Calculated properties

Li2HfO3 (No. 65) / PBEsol / mean atomic volume 10.5 A^3/atom
LaHfNO2 (I212121) / r²SCAN / mean atomic volume 13.9 A^3/atom
AlAsO4 (No. 82), +3% isotropic strain within the (001) plane / PBEsol / mean atomic volume 17.1 A^3/atom [experiment: unstrained AlAsO4 (P3121): volume = 13.63 Å³/atom (293 K, diffraction)]
Mo4MgGeC2 (No. 187) / LDA / mean atomic volume 13.4 A^3/atom